crystal & space group & system & functional & remark & result & measured \\
\hline
SrFe$_2$P$_4$O$_{14}$ & #2 & (001) in-plane biaxial strain of -3% & DFT-PBEsol & not the ground state & magnetic moment 0.48 Bohr magnetons per atom & - \\
Pb$_2$RuTaO$_6$ & #25 & - & r²SCAN+rVV10 & - & electronic DOS in a window of about ±0.2 eV centered on the Fermi energy 0.212 states/eV per atom; near-E$_F$ spin polarization -95.43 %; maximum spin magnetic moment on a single atom 0.767 μ_B & - \\
In2YAlN4 & Ama2 & - & PET-OMat-S+D3(BJ) (machine-learned potential) & - & compression modulus 134 GPa & - \\
NbTa & Pm-3m & - & PET-OMat-S (machine-learned potential) & - & longitudinal sound speed in the polycrystalline material 4.021 km s⁻¹; isotropic aggregate V$_S$ 1.209 km s⁻¹; θ$_D$ from the mean sound velocity 155.7 K & NbTa (alloy, Im-3m): Debye temperature = 260 K (calorimetric, low-temperature specific heat) \\
ordered Zr$_{0.5}$Ti$_{0.5}$C & #166 & - & DFT-PBEsol & - & average volume per atom 11.3 Å³ per atom & - \\
AgCuAl$_2$ & #187 & (10$\bar{1}$0)-plane biaxial strain: +3%, cell clamped out of plane & BLYP & - & electronic DOS in a window of about ±0.2 eV centered on the Fermi energy 0.267 states/eV per atom & - \\
Sc$_2$GaN$_3$ & #164 & keeping the Sc$_2$AlN$_3$ lattice & WC & - & theoretical electronic band gap 0.74 eV & - \\
TiWCN & #156 & - & DFT-PBE & - & density ρ 10.30 g/cc; mean nearest-neighbour (NN) spacing 2.162 Å; lattice parameter a 2.934 Å; c 11.14 Å; mean W-site bond distance (CN = 6) 2.195 Å & - \\
HfWSi4 & Amm2 & - & DFT-PBE & - & average volume per atom 15.3 Å³ per atom & - \\
PbSi$_2$N$_4$ & #122 & - & DFT-PBEsol & doubtful & hole effective mass m$_h$* harmonically averaged over directions 2.089 m_e & - \\
CuBiTe$_2$ & #160 & - & LAK & - & electronic DOS in a window of about ±0.2 eV centered on the Fermi energy 0.239 states/eV per atom & - \\
ordered Hf$_{0.2}$Zr$_{0.8}$N & #12 & keeping the HfTi$_4$N$_5$ lattice & DFT-PBE & - & electronic DOS in a window of about ±0.2 eV centered on the Fermi energy 0.260 states/eV per atom & - \\